{"compound": "TaGeC2", "space_group": "P3m1", "system": "P3m1 order with 38% unlike pairs", "method": "LDA", "cell volume per atom [Å^3/atom]": 12.7}
{"compound": "2H-NbSe2", "system": "biaxially strained by -0.5% in the (0001) plane", "method": "r²SCAN+D3(BJ)", "cell volume per atom [Å^3/atom]": 21.5, "experiment": "unstrained NbSe2 (P63/mmc): volume 21.44 Å³/atom (diffraction)"}
{"compound": "ordered Sn0.25Ge0.75O2", "space_group": "Immm, #71", "system": "-1.2% uniaxial deformation along [010]", "method": "PET-OMAD-S (machine-learned potential)", "cell volume per atom [Å^3/atom]": 10.0}
{"compound": "AlAg", "space_group": "R-3m", "method": "r2SCAN", "cell volume per atom [Å^3/atom]": 16.4}
{"compound": "ordered Y3Sc0.5Al0.5N4", "space_group": "C2/m, #12", "method": "PBEsol", "cell volume per atom [Å^3/atom]": 13.2}
{"compound": "Sr4CrTaO8", "space_group": "Cmmm", "method": "PBE+U", "cell volume per atom [Å^3/atom]": 14.4}
{"compound": "Mg3SSe2", "space_group": "P3m1, #156", "method": "SevenNet-l3i5 (machine-learned potential)", "cell volume per atom [Å^3/atom]": 25.6}
{"compound": "B2NAs", "space_group": "C2/m, #12", "system": "biaxially strained by -2% in the (001) plane", "method": "rVV10", "cell volume per atom [Å^3/atom]": 10.9}
{"compound": "YAlSi", "space_group": "Cmcm, #63", "method": "PBEsol", "cell volume per atom [Å^3/atom]": 19.2, "experiment": "volume 19.57 Å³/atom (diffraction)"}
{"compound": "hexagonal MoP", "method": "r2SCAN", "cell volume per atom [Å^3/atom]": 14.4, "experiment": "volume 14.35 Å³/atom (diffraction)"}
{"compound": "NbMoTiVSi4", "space_group": "Pmm2, #25", "system": "biaxially strained by +1.2% in the (010) plane", "method": "PBEsol", "cell volume per atom [Å^3/atom]": 14.6}
{"compound": "GaAlP2", "space_group": "P3m1", "method": "PBEsol+D3(BJ)", "cell volume per atom [Å^3/atom]": 19.8}
{"compound": "Ag5CuSn2", "space_group": "Pm, #6", "system": "+1.5% uniaxial deformation along [100]", "method": "SevenNet-0 (machine-learned potential)", "cell volume per atom [Å^3/atom]": 18.7}
{"compound": "PbCdTe2", "space_group": "C2/m, #12", "system": "biaxially strained by -1% in the (001) plane", "method": "PBEsol", "cell volume per atom [Å^3/atom]": 29.8}
{"compound": "kagome LuMn6Sn6", "space_group": "P6/mmm", "system": "-1% biaxial strain in the (0001) plane", "method": "MACE-MPA-0 (machine-learned potential)", "cell volume per atom [Å^3/atom]": 17.9}
{"compound": "ordered ZrCoP0.5Sb0.5", "space_group": "R3m, #160", "system": "4.5 GPa", "method": "SevenNet-l3i5 (machine-learned potential)", "cell volume per atom [Å^3/atom]": 17.1}
{"compound": "Ba3B2As4", "space_group": "P212121, #19", "system": "4 GPa", "method": "r2SCAN", "cell volume per atom [Å^3/atom]": 28.5}
{"compound": "ordered MgSn0.5Si0.5N2", "space_group": "I-4, #82", "system": "-1.6% uniaxial deformation along [001]", "method": "LDA", "cell volume per atom [Å^3/atom]": 11.9}
{"compound": "SrCaGaTaO6", "space_group": "I-4, #82", "system": "biaxially strained by +1.2% in the (001) plane", "method": "MACE-MPA-0 (machine-learned potential)", "cell volume per atom [Å^3/atom]": 12.5}
{"compound": "PtAu2CdZn4", "space_group": "R-3m, #166", "method": "PET-OMat-S (machine-learned potential)", "cell volume per atom [Å^3/atom]": 16.4}
{"compound": "Y2Sc5InN8", "space_group": "C222", "method": "optB86b-vdW", "cell volume per atom [Å^3/atom]": 12.4}
{"compound": "ordered Cd0.5Zn0.5S0.75Se0.25", "space_group": "P3m1, #156", "method": "Stillinger-Weber (force field)", "cell volume per atom [Å^3/atom]": 23.1}
{"compound": "wurtzite GaP", "space_group": "P63mc, #186", "method": "PBE", "cell volume per atom [Å^3/atom]": 20.9, "experiment": "GaP (F-43m): volume 20.24 Å³/atom (diffraction)"}
{"compound": "BiSbSe2Te", "space_group": "R3m, #160", "method": "PBE+D3(BJ)", "cell volume per atom [Å^3/atom]": 28.9}